Q: What does WC give for tetragonal CaCdF₄ (No. 141)?
A: The elastic Debye temperature θD is 367.7 K.

Q: What does PET-MAD-S 1.6+D3(BJ) (machine-learned potential) give for monoclinic Sn₃S₄Se₂ (No. 12)?
A: The bulk modulus B0 is 37 GPa.

Task: estimate the r²SCAN result for monoclinic ordered Rb₀.₅K₁.₅N₂F (No. 8).
Answer: mean bond length at the K site for 8-fold coordination 2.838 Å and mean bond length at the Rb site for 8-fold coordination 2.932 Å

Task: estimate the PET-MAD-S 1.6 (machine-learned potential) result for cubic RhAuCu₄ (No. 216) (remark: without LO-TO splitting).
Answer: highest optical phonon frequency at Γ 376 1/cm

Task: estimate the SG4 result for orthorhombic silver orthovanadate (Ag₃VO₄) (No. 44).
Answer: density of states within about 0.2 eV of the Fermi energy 0.307 states/eV per atom

Q: What does r²SCAN give for tetragonal Mg₂CuSn (No. 123)?
A: The electron-phonon resistivity at 300 K is 8 μΩ-cm.

Task: estimate the HSE result for Zr4SiC2P (P-6m2).
Answer: theoretical band gap Eg 0.0 eV

Q: What does DFT-LDA give for cubic HfRuTe (No. 216) (remark: doubtful: the gap is so narrow that the bands may be inverted)?
A: The average electron effective mass is 0.16 m_0.

Q: What does HSE give for rhombohedral CaAg₂Ge (No. 166)?
A: The density of states within about 0.2 eV of the Fermi energy is 0.242 states/eV per atom, the avg. Fermi velocity vF is 7.961 10⁵ m/s, the Hill-averaged shear modulus GH is 19.31 GPa, the modulus of elasticity (Hill average) is 50.35 GPa, the elastic tensor component C11 is 115.6 GPa and the elastic tensor component C12 is 42.42 GPa.

Task: estimate the EAM (force field) result for tetragonal PdPt₅Fe₂ (No. 139) (remark: not the ground state).
Answer: bulk modulus B0 270 GPa

Q: What does SOGGA give for tetragonal perovskite barium titanium oxide (-2.4% biaxial strain in the (110) plane)?
A: The atomic volume is 12 A^3/atom.
When unstrained BaTiO3 (P4mm) is measured, the volume is 12.85 Å³/atom (diffraction).

Q: What does r²SCAN give for ScNb3Zr2 (P-62m)?
A: The density of states within about 0.2 eV of the Fermi energy is 1.164 states/eV per atom, the intraband plasma frequency ωp (isotropic average) is 3.735 eV, the ωp (basal plane) is 3.672 eV, the free-carrier plasma energy in the c direction is 3.858 eV, the product of resistivity and electron mean free path, averaged over directions is 11.19 10⁻¹⁶ Ω m² and the (ρλ)_ab is 11.73 10⁻¹⁶ Ω m².

Q: What does GFN1-xTB (tight binding) give for monoclinic InGaAlP₃ (No. 9)?
A: The Hill-averaged shear modulus GH is 34.42 GPa, the modulus of elasticity (Hill average) is 89.03 GPa, the Voigt-Reuss-Hill Poisson ratio ν_VRH is 0.293, the Vickers hardness (empirical model) is 5.197 GPa, the polycrystalline longitudinal sound velocity is 5.677 km/s and the polycrystalline shear wave velocity is 3.069 km/s.

Task: estimate the HSE result for trigonal YAgTe₂ (No. 156).
Answer: theoretical direct gap Eg,dir 2.436 eV

Q: What does GAM give for BaSr2NiS3O (C2/c)?
A: The density of states within about 0.4 eV of the Fermi energy is 0.489 states/eV per atom, the spin polarization near the Fermi level is -75.50 % and the largest on-site spin moment is 1.029 Bohr magnetons.

Q: What does PBEsol+DMFT give for monoclinic TiGeO₄ (No. 13) (on the lattice of SnGeO4)?
A: The maximum dynamically screened moment of a d shell in the paramagnetic state is 0.000 Bohr magnetons and the largest instantaneous d-shell magnetic moment is 1.141 Bohr magnetons.

Q: What does GGA-PBEsol give for hexagonal Ti₆CoSe₂ (No. 189) (remark: without LO-TO splitting)?
A: The highest optical phonon frequency at Γ is 319 1/cm.

Task: estimate the GGA-PBEsol result for Cu2Ag3 (C2/m).
Answer: atomic volume 15 A^3/atom

Task: estimate the GGA-PBEsol result for VWP2 (Imm2).
Answer: Voigt-Reuss-Hill Poisson ratio ν_VRH 0.252, polycrystalline longitudinal sound velocity 6.678 km/s, polycrystalline shear wave velocity 3.845 km/s and elastic Debye temperature θD 533.0 K

Q: What does GAM give for hexagonal SrPtAs (No. 194)?
A: The ΔHf is -0.7 eV per atom.

Q: What does PET-OMat-S (machine-learned potential) give for A15 trichromium silicide (remark: without LO-TO splitting)?
A: The highest optical phonon frequency at Γ is 411 1/cm.

Task: estimate the r²SCAN result for trigonal ordered In₂.₅Al₀.₅N₂As (No. 156).
Answer: frequency of the lowest Γ-point optical mode (negative values denote imaginary frequencies) 28.47 1/cm

Q: What does r²SCAN give for monoclinic ordered Ba₀.₂Ca₀.₈O (No. 12)?
A: The ε∞ (isotropic average) is 3.650 and the long-wavelength index of refraction (isotropic average) is 1.911.

Task: estimate the AM05 result for hexagonal Al₄SiC₄ (+3% uniaxial strain along [1-100]).
Answer: atomic volume 11 A^3/atom
Measurements on unstrained Al4SiC4 (P63mc) find a volume of 11.20 Å³/atom (298 K, diffraction).